First-principles data

| compound | symmetry | system | theory | remark | highest Γ-point phonon frequency [cm^-1] | experimental value |
|---|---|---|---|---|---|---|
| Ca$_2$N$_2$Zn | I4/mmm, no. 139 | at 4 GPa | GGA-PBE | without LO-TO splitting | 686 | - |
| perovskite KMgF3 | Pm-3m | at 6 GPa | GGA-PBEsol | without LO-TO splitting | 550 | KMgF3 (Pm-3m): highest zone-centre phonon = 457 cm⁻¹ (at room temperature, by far-infrared reflectivity, on a single crystal) |
| LiBPbO4 | I-4 | - | GGA-PBEsol | without LO-TO splitting | 914 | - |
| AgCuRu | P3m1 | - | GGA-PBEsol | without LO-TO splitting | 235 | - |